Computed values

a Pourbaix diagram (r2SCAN, with tabulated energies of ions and oxides) predicts that Ti3SiC2 [P63/mmc] (pH: 7) has a Gibbs free energy relative to the stable Pourbaix phases at 1.23 V and pH 7 of 6.65 eV/atom, a proportion of atoms other than O and H forming aqueous or gaseous species at 1.23 V and pH 7 of 50 % and a volume ratio of oxygen-containing solid products to the parent phase at pH 7 and 1.23 V of 1.3.

r2SCAN+U predicts that Co2GeO4 [Fd-3m] has a ΔEf of -1.59 eV/atom.